crystal	symmetry	case	functional	remark	result	observed
(110)-oriented ordered Si0.5Ge0.5O2 surface	#109	film 8.6 angstroms in thickness	DFT (r2SCAN)	-	ionisation energy 8.89 eV	-
alpha-Ga4GeO8	-	neutral gallium-site vacancy (6-fold site), relative to the pure elements, supercell of 26 atoms	DFT-PBEsol	doubtful: it includes the strain energy of another functional's geometry	ΔEf 9.84 eV	-
(10-10)-oriented NiMn surface	#166	film 6.3 angstroms in thickness	DFT-PBE	doubtful	density of states within about 0.2 eV of the Fermi energy 1.738 states/eV per atom	-
RbCd3HgAs3	#25	-	DFT-PBE	doubtful: the cell and its end members may not have kept one structure	energy relative to the composition-weighted average of RbHg4As3 and RbCd4As3 in their P4/mmm forms 10.47 meV per atom	-
K2NaLiTa4O12	Amm2	-	DFT-PBEsol	doubtful	direction-averaged hole mass mh (harmonic mean) 1.692 m₀	-
(110)-oriented Fe2PtPd surface	#47	film 4.3 angstroms in thickness	DFT-PBE	-	net spin moment 1.72 μB/atom	-
ordered Sn0.25Ge0.75Se2	#81	germanium-site indium (site 1 of 2), 1 in every 6 substituted	DFT-PBEsol	-	substitution energy E_sub 0.35 eV	-
ordered Cd0.5Zn0.5Se0.5Te0.5	#25	selenium-site arsenic, 1 in every 8 substituted	PBE+D3(BJ)	doubtful	net spin magnetic moment per cell 0.146 Bohr magnetons; largest local spin magnetic moment μ_spin 0.039 Bohr magnetons	-
(010)-oriented ordered Cs0.5Rb0.5 surface	#11	film 16.8 angstroms in thickness	DFT-PBEsol	-	mean NN distance 4.939 Å; separation of the film's two opposite outermost atomic planes 12.68 Å; shortest interatomic distance 4.905 Å	-
ordered LiTa0.5Nb0.5O3	#5	-	hybrid DFT (HSE06)	-	calculated band gap 5.34 eV	-
GaSn	I-4m2	(100) surface, 11.1 Å film	DFT (LDA)	-	density of states within about 0.2 eV of the Fermi energy 0.509 states/eV per atom	-
ordered CoNiHf0.5Zr0.5Si2	#21	-	MACE-MPA-0 (machine-learned potential)	-	formation enthalpy -0.78 eV/atom	-
(010)-oriented AlB2N3 surface	#8	film 5.3 angstroms in thickness	DFT (LDA)	-	surface formation energy 1.70 J/m²	-
ordered Cd0.6Hg0.4Se0.4Te0.6	#8	-	hybrid DFT (HSE06)	-	calculated electronic gap between occupied and empty levels 0.152 eV	-
Sn3SSe3Te2	-	nanosheet	PBEsol+D3(BJ)	-	calculated electronic gap between occupied and empty levels 0.000 eV	-
manganese bismuth	#194	-	WC	-	density of states within about 0.4 eV of the Fermi energy 0.706 states/eV per atom; degree of spin polarisation around EF -19.34 %; largest local spin magnetic moment μ_spin 3.107 Bohr magnetons	ordered moment 3.9 μB (for Mn, at 5 K, by neutron diffraction, on a single crystal)
In2GaAsSb2	#156	-	DFT-PBE	without LO-TO splitting	ω_max(Γ) 233 1/cm	-
(11-20)-oriented GaVC2 surface	#156	film 6.7 angstroms in thickness	DFT-PBE	-	density of states within about 0.2 eV of the Fermi energy 0.480 states/eV per atom	-
SbGaSe2Te	#160	nanosheet, 1-layer	PBE+D4	-	cleavage energy 0.47 J/m²	-
(10-11)-oriented ilmenite cadmium titanate surface	-	film 17.4 angstroms in thickness	MACE-MPA-0+D3(BJ) (machine-learned potential)	-	surface formation energy 1.27 J/m²	-
(010)-oriented TiNbB2 surface	#38	film 4.9 angstroms in thickness	r2SCAN+rVV10+SOC	-	vacuum work function 4.04 eV	-
(110)-oriented B2 ruthenium aluminide surface	-	film 4.2 angstroms in thickness	AM05	-	density of states within about 0.2 eV of the Fermi energy 1.486 states/eV per atom	-
ordered In0.5Ga0.5P0.5As0.5	#160	neutral indium-site vacancy, 28 atoms/cell	RPBE	doubtful	net spin magnetic moment per cell 0.466 Bohr magnetons; largest local spin magnetic moment μ_spin 0.059 Bohr magnetons	-
(11-20)-oriented cadmium germanium nitride surface	#156	film 8.2 angstroms in thickness	PET-OMAD-S (machine-learned potential)	-	surface formation energy 0.67 J/m²	-
ordered Sc0.625In0.375N	#35	-	DFT (r2SCAN)	doubtful: it includes the strain energy of another functional's geometry	formation enthalpy -1.33 eV/atom	-
(11-20)-oriented CaGaGeH surface	#156	film 6.2 angstroms in thickness	PBE0@PBE	-	calculated band gap 1.41 eV	-
indium arsenide	#156	neutral arsenic-site vacancy, biaxially strained by +2% in the (0001) plane, supercell of 36 atoms, indium-rich	AM05	doubtful: it includes the strain energy of another functional's geometry	ΔEf 1.93 eV	-
zinc-blende MgSe	F-43m	(110) surface, 12.6 Å film	MACE-MPA-0+D3(BJ) (machine-learned potential)	-	surface formation energy 0.65 J/m²	-
(100)-oriented Li3PS2Se2 surface	#113	film 12.3 angstroms in thickness	SevenNet-l3i5 (machine-learned potential)	-	surface formation energy 0.17 J/m²	-
MgGePb2N4	I-4	In substituting for Ge, 1 in 4	DFT (LDA)	doubtful: it includes the strain energy of another functional's geometry	substitution energy E_sub 0.79 eV	-
zinc antimonite	#135	antimony-site lead, 1 in every 8 substituted	DFT-PBEsol	doubtful	net spin magnetic moment per cell 0.424 Bohr magnetons; largest local spin magnetic moment μ_spin 0.087 Bohr magnetons	-
(10-10)-oriented ordered Sc0.5In0.5N surface	#166	film 5.6 angstroms in thickness	DFT-PBEsol	-	vacuum work function 4.64 eV	-